First-principles data

r2SCAN+rVV10 predicts that CuIn2AsS2 [Cm] has a mean atomic volume of 23 Å^3/atom.
Measurements on Nb8Cu2O21 (C2/m) find a volume of 10.94 Å³/atom (223 K, diffraction). r²SCAN gives Nb8Cu2O21 [C2/m] a mean atomic volume of 11 Å^3/atom.
r²SCAN predicts that Al4Ti8C3O [P-3m1] has a mean atomic volume of 14 Å^3/atom.
r²SCAN predicts that Cr2Tb2C3 [C2/m] has a mean atomic volume of 14 Å^3/atom.
r²SCAN predicts that Rh6FeMg5 [Immm] has a mean atomic volume of 14 Å^3/atom.
HSE06 predicts that ordered ZnSn0.5Ge0.5N2 [Pc] has a mean atomic volume of 12 Å^3/atom.
rev-vdW-DF2 predicts that La4Pb2I2Cl [P-3m1] has a mean atomic volume of 36 Å^3/atom.
HSE06 gives MoCa2O4 [Pbam] a mean atomic volume of 13 Å^3/atom.
r²SCAN predicts that ZnCu2SiSe3S [Cm] has a mean atomic volume of 20 Å^3/atom.
r2SCAN+U gives Zr15VO32 [P1] a mean atomic volume of 12 Å^3/atom.
r2SCAN+U predicts that PdMnSO6 [P-31c] has a mean atomic volume of 10 Å^3/atom.
vdW-DF3-opt2 gives Sc5GeTe5 [C2/m] a mean atomic volume of 26 Å^3/atom.